First-principles data

InNaPH (P6₃mc) by TPSSh → calculated E_gap 2.22 eV
Rh₁₃Cr₃ (Amm2), at 16 GPa by BLYP → net magnetization 0.12 μB per atom
Ti5Nb4Ir (P4/mmm) by HSE06 (remark: doubtful: it relaxed to a cell whose proportions differ from the given one's by over 8%; without LO-TO splitting) → highest Γ-point phonon frequency 318 cm^-1
CMn₂ (C2/m), spins up-up-down-down by PBEsol → electronic density of states near the Fermi level (within about 0.4 eV) 0.892 states/eV per atom, maximum local spin moment 1.468 μ_B, energy difference ΔE with respect to the FM-initialised solution 13.32 meV per Mn atom
Sn₈AuNi (C222), -1% biaxial strain in the (001) plane by r2SCAN → distance from tin to the furthest atom in its first coordination sphere 3.267 Å, strain along the (001) plane normal 0.522 %
C₂H₆N₁₀O₂ (P1̄), -2% biaxial strain in the (001) plane by r2SCAN+D3(BJ) → mean atomic volume 8.4 Å3/atom [experiment: unstrained C2H6N10O2 (P-1): volume = 8.77 Å³/atom (298 K, diffraction)]
CdGeTe (P3m1) by rVV10 → single-crystal elastic constant C13 21.64 GPa, single-crystal elastic constant C33 38.72 GPa, single-crystal elastic constant C44 18.20 GPa, ν (Hill average) 0.270, longitudinal wave speed c_L in a polycrystal 2.746 km/s, v_t (polycrystal) 1.542 km/s
FeCu4S5 (I-4) by LDA (remark: doubtful: it includes the strain energy of another functional's geometry) → formation energy per atom -0.31 eV per atom
ordered Hf₀.₅Zr₀.₅N (P6̄m2), started as P3m1 by revTPSS (remark: doubtful) → average Fermi velocity 4.781 10⁵ m/s
CuZnHgBSe4 (I-4), +1% uniaxial strain along [100] by mBEEF → calculated E_gap 0.57 eV
Sn2NbS6, sheet by MACE-MPA-0 (machine-learned potential) (remark: without LO-TO splitting) → highest Γ-point phonon frequency 310 cm^-1
Zr2PdSi2 (Immm), +2% uniaxial strain along [010] by MS1 → electronic density of states near the Fermi level (within about 0.2 eV) 0.560 states/eV per atom, ΔE vs. the undeformed cell 4.255 meV per atom, uniaxial stress (tension positive) 4.036 GPa
C₆H₁₆Ga₂Cl₄N₂ (P1̄), on the lattice of C6H16Al2Cl4N2 by sX-LDA → calculated min. direct gap 5.930 eV
CoIrGe₂Si₂ (R3̄m) by r2SCAN-L → electronic density of states near the Fermi level (within about 0.2 eV) 0.364 states/eV per atom
CdB₂O₄ (I4/m), -1.2% uniaxial strain along [001] by HSE06 → mean atomic volume 10.5 Å3/atom
Hg₂PbS₃ (Cc) by MS2 (remark: doubtful: it includes the strain energy of another functional's geometry) → formation energy per atom -0.21 eV per atom
ordered Cd₀.₅Zn₀.₅Te (Amm2) by HSEsol → calculated E_gap 0.00 eV
ThSF₂ (Pmmn) by r2SCAN → mean atomic volume 16.2 Å3/atom
SnPbAs2 (R3m) by LDA → single-crystal elastic constant C13 46.16 GPa, single-crystal elastic constant C33 127.5 GPa, single-crystal elastic constant C44 19.07 GPa, ν (Hill average) 0.344
Al₄CoNb₂ (Cm), no spin by MS1 (remark: doubtful: it includes the strain energy of another functional's geometry) → E − E(FM start) 379.1 meV per Co atom
NbAlPb₂O₆ (Fm3̄m) by r2SCAN → mean atomic volume 12.1 Å3/atom
NiCoZn₂Cr₂ (Amm2) by r2SCAN → mean atomic volume 11.6 Å3/atom
ordered Mn₃Si₀.₅Ge₀.₅C (I4̄2m), +2% biaxial strain in the (001) plane by SevenNet-l3i5 (machine-learned potential) → ΔE vs. the undeformed cell 11.47 meV per atom, mean biaxial stress (tension positive) 8.093 GPa
Sb3Se4 (R-3m) by LDA → formation energy per atom -0.21 eV per atom